compound & symmetry & case & theory & remark & cell volume per atom [Å³/atom] & observed \\
\hline
MgCd2Zn5Te8 & P3m1 & - & PBE & - & 31.5 & - \\
NbLaO$_{4}$ & I4$_{1}$/a & at 6 GPa & r2SCAN+D3(BJ)-ATM & - & 13.4 & NbLaO4 (C2/c) at ambient pressure: volume 13.85 Å³/atom (diffraction) \\
ordered In$_{0.5}$Ga$_{0.5}$S$_{0.25}$Se$_{0.75}$ & P3m1 & - & PBE+D4 & doubtful: the cell isn't fully relaxed & 26.0 & - \\
HfPb$_{2}$ZnO$_{5}$ & P3m1 & - & rev-vdW-DF2 & - & 15.9 & - \\